Computed values

formula & symmetry & case & functional & E$_f$ [eV/atom] & measured \\
\hline
V$_4$MnFe$_2$ & I4/mmm, #139 & - & r2SCAN & -0.12 & - \\
Ga$_3$Bi$_5$ & Pmna, #53 & - & r²SCAN+rVV10 & 0.01 & - \\
BaCo$_2$GeO$_6$ & C2/m, #12 & - & r²SCAN+U & -1.83 & - \\
SrLa$_3$SbSe$_4$ & C2/c, #15 & - & r2SCAN & -2.14 & - \\
Cr$_2$Sn$_2$S$_5$ & P$\bar{1}$, #2 & - & r²SCAN+rVV10 & -0.72 & - \\
Bh CoPt & P-6m2 & - & r2SCAN & -0.05 & CoPt (P4/mmm): formation enthalpy -25 kJ/mol (thermochemical compilation) \\
ScZrMn$_3$Ga & P6$_3$mc, #186 & - & r2SCAN & -0.30 & - \\
Hf$_3$TaFe$_8$ & P3m1, #156 & - & r2SCAN & -0.20 & - \\
MgZnAlNbO6 & R3 & - & r2SCAN & -2.75 & - \\
Fe$_2$In$_2$Th$_4$GeAsO$_{10}$ & P4mm, #99 & - & r2SCAN & -2.75 & - \\
PaTe$_2$ & P$\bar{3}$m1, #164 & - & r²SCAN+rVV10 & -0.97 & - \\
Sr$_2$Zn$_2$TiN$_4$ & C2/m, #12 & - & r2SCAN & -0.79 & - \\
NiCuSi$_2$ & P4$_2$/nmc, #137 & - & r2SCAN & -0.27 & - \\
HfSb & P2$_1$3, #198 & - & PBEsol & -0.62 & - \\
CsRbSc6In6(NO2)2F40 & Pm & - & r2SCAN & -3.10 & - \\
K$_3$OsNb$_2$O$_9$ & P6$_3$/mmc, #194 & - & r2SCAN & -2.33 & - \\
Zn$_2$HfSnW$_2$O$_{12}$ & Pnc2, #30 & - & r²SCANh & -2.35 & - \\
Fe6Zn & C2/m & - & r2SCAN & 0.00 & - \\
GaHfN$_2$ & R$\bar{3}$m, #166 & - & r2SCAN & -0.91 & - \\
Mo$_5$S$_{12}$ & C2, #5 & spin-restricted & rev-vdW-DF2 & -0.38 & - \\
NiTeSe$_5$ & P1, #1 & - & r²SCAN+rVV10 & -0.11 & - \\
MgBeTe$_2$ & R3m, #160 & - & r²SCAN+rVV10 & -0.65 & - \\
BaZnSbTe4 & C2 & - & r2SCAN & -0.77 & - \\
Ti$_2$Ge$_3$SiF$_{18}$ & P$\bar{1}$, #2 & - & r2SCAN & -3.02 & - \\